Calculated properties

GLLB-SC predicts that BeHgZn2Te4 (Pmm2, orthorhombic) (Pmm2 order with 29% unlike pairs) has a theoretical band gap of 1.6 eV.
PBE predicts that copper chromium disulfide (R-3m, rhombohedral) has a theoretical band gap of 0.8 eV. As measured, CuCrS2 (R3m) has a band gap of 0.83 eV (nanostructure, UV-vis-NIR absorption).
LDA predicts that brookite titanium dioxide (Pbca, orthorhombic) (+1.2% biaxial strain in the (001) plane) has a theoretical band gap of 2.2 eV. In experiments on unstrained TiO2 (brookite, Pbca), the band gap is 3.2 eV.
PBE predicts that SrTiO3 (Amm2) has a theoretical band gap of 1.9 eV. Measurements on SrTiO3 (perovskite, Pm-3m) find a band gap of 3.27 eV.
PBE gives Sn3Se4Te2 (P-3m1) a theoretical band gap of 0.0 eV.
PBE predicts that 2H-gallium antimonide (+3.6% biaxial strain in the (0001) plane) has a theoretical band gap of 0.0 eV. When GaSb (P63mc) is measured, the band gap is 0.84 eV (nanostructure, monochromated valence EELS onset).
PBEsol gives CdZnO2 (P3m1, trigonal) (+1% uniaxial strain along [0001]) a theoretical band gap of 0.0 eV.
PBE+D4 gives copper(II) sulfide (P42/mmc, tetragonal) (-3% uniaxial strain along [110]) a theoretical band gap of 0.0 eV.
LDA gives MgAg (R-3m, rhombohedral) (-3% biaxial strain in the (0001) plane) a theoretical band gap of 0.0 eV. In the lab, unstrained MgAg (Pm-3m) shows a band gap of 0 eV (metallic, no gap).
GFN1-xTB (tight binding) gives TaNbMo2S8 (Imm2, orthorhombic) (+2% biaxial strain in the (010) plane, other dimensions held) a theoretical band gap of 0.0 eV.
r2SCAN gives a 2D slab of WMoS4 (+4% biaxial strain in its plane) a theoretical band gap of 0.9 eV.
GW (G₀W₀@PBE) predicts that Sn3S2Se4 (R3) (at 0.5 GPa) has a theoretical band gap of 1.0 eV.